When CoAu7 [I4/mmm] is calculated with PBEsol+DMFT (remark: not the ground state), the largest lasting moment of a d shell in the paramagnet is 1.829 μB and the largest instantaneous moment of a d shell is 1.937 μB.
When tetragonal Co$_{2}$FeB$_{2}$ [P4/mbm] (lattice parameters set to W$_{2}$FeB$_{2}$ values) is calculated with PBEsol, the net magnetic moment is 0.89 μB/atom.
We ran LDA on rhombohedral germanium [R-3m] and found that its volume is 18.5 Å³/atom. In the lab, Ge (Fd-3m) shows a volume of 22.64 Å³/atom (298 K, diffraction).
We ran r2SCAN+rVV10 on monoclinic Mn$_{2}$Cl$_{2}$BrI [Cm] (parallel spin configuration) and found that its volume is 26.2 Å³/atom.
When Na2Ba2UO2S4 [P-1] (+4.5% biaxial strain in the (001) plane) is calculated with DD-r2SCANH, the computed band gap is 3.28 eV.
We ran SevenNet-l3i5 (machine-learned potential) on CaSbO3 [C2/m] and found that its lowest optical phonon at the zone centre (negative if imaginary) is 50.42 cm⁻¹.
We ran r2SCAN+rVV10+SOC on Cu2Te [Cmcm] and found that its volume is 19.5 Å³/atom.
We ran r2SCAN on Ta3PdAu2 [P4/mmm] and found that its density is 17.12 g/cm³, its mean distance to the nearest neighbour is 2.844 Å, its lattice constant a is 2.844 Å, its lattice constant c is 12.51 Å and its mean distance from the Au site to its 12 nearest neighbours is 2.895 Å.
We ran PBEsol on orthorhombic EuZnIn [Imm2] and found that its lattice constant a is 4.741 Å, its lattice constant b is 7.498 Å, its lattice constant c is 8.037 Å, its density is 7.723 g/cm³, its mean distance to the nearest neighbour is 2.903 Å and its shortest distance from In to its first shell of neighbours is 2.738 Å.
We ran PBEsol on orthorhombic TiV$_{4}$Mo [Cmmm] and found that its bulk modulus is 190 GPa.
We ran r2SCAN on orthorhombic Cd$_{2}$YPt [Cmcm] and found that its density of states within about 0.2 eV of the Fermi level is 0.416 states/eV per atom.
When CaNiBr6 [R-3] is calculated with HSE06, the density is 4.252 g/cm³, the mean distance to the nearest neighbour is 2.458 Å, the lattice constant a is 6.559 Å, the lattice constant c is 18.18 Å and the mean distance from the Br site to its first shell of neighbours is 2.384 Å.
When tetragonal TiFe$_{2}$Al [P4/mmm] (-0.75% biaxial strain parallel to (100)) is calculated with vdW-DF2 (remark: without LO-TO splitting), the highest zone-center phonon frequency is 350 cm-1.
When CdMg3O4 [Pmm2] is calculated with PBEsol, the volume is 12.9 Å³/atom.
We ran HSE06+D3 on CClF3 [Cmc21] (at 4 GPa) and found that its computed smallest direct gap is 8.810 eV.
When rhombohedral ordered SnS$_{0.4}$Te$_{0.6}$ [R-3m] (lattice parameters set to Pb$_{5}$S$_{2}$Te$_{3}$ values) is calculated with HSE06, the computed band gap is 0.26 eV.
We ran PET-OMat-S (machine-learned potential) on tetragonal SrFeSn$_{3}$ [I4mm] and found that its bulk modulus is 54 GPa.
When AlAsSiS [P3m1] (+1% biaxial strain in the (0001) plane, other dimensions held) is calculated with HSE06+D3, the mean electron effective mass is 0.58 m_e.
When hexagonal strontium nickelate [P6$_{3}$mc] is calculated with PBEsol, the bulk modulus is 83 GPa.
We ran PET-OMat-S (machine-learned potential) on tetragonal LuFeSi [I4/mmm] and found that its formation energy is -0.60 eV/atom.
When Ti5CuAl4 [P4/mmm] is calculated with LDA (remark: doubtful: it includes the strain energy of another functional's geometry), the formation energy is -0.35 eV/atom.
When Sc2Y2GaN5 [R-3m] is calculated with MS0, the computed band gap is 0.85 eV.
When rhombohedral boron nitride (+4.5% shear deformation between [1-100] and [11-20]) is calculated with GFN1-xTB (tight binding), the energy relative to the unstrained cell is 17.53 meV/atom and the shear stress is 13.50 GPa.
We ran HLE17 on rhombohedral CaTcF$_{6}$ [R-3] and found that its computed band gap is 0.00 eV.
When orthorhombic Y$_{2}$Ga$_{4}$AlInN$_{8}$ [Amm2] is calculated with WC (remark: doubtful: it includes the strain energy of another functional's geometry), the formation energy is -0.91 eV/atom.
When CoAu3 [Pm-3m] is calculated with PBEsol (remark: not the ground state), the bulk modulus is 162 GPa.
When LaPd3B [Pm-3m] is calculated with HISS, the density of states within about 0.2 eV of the Fermi level is 0.633 states/eV per atom.
When tetragonal Pt$_{3}$Cu$_{5}$ [P4mm] is calculated with EAM (force field) (remark: without LO-TO splitting), the highest zone-center phonon frequency is 256 cm-1.
We ran HSE06 on tetragonal ordered Si$_{0.5}$Sn$_{0.5}$ [I-4] (+0.8% biaxial strain parallel to (001)) and found that its strain normal to the (001) plane is -0.649 %.
When TlC4O2F2 [P-1] (+1.5% uniaxial strain along [010]) is calculated with PBEsol, the mean electron effective mass is 1.51 m_e.
When trigonal Al$_{3}$In$_{3}$Sb$_{4}$As$_{2}$ [P3m1] is calculated with LDA (remark: doubtful: it includes the strain energy of another functional's geometry), the formation energy is -0.15 eV/atom.
When monoclinic ordered Ga$_{0.5}$Al$_{0.5}$N [Cm] (+0.75% biaxial strain parallel to (100)) is calculated with LDA, the computed smallest direct gap is 2.977 eV.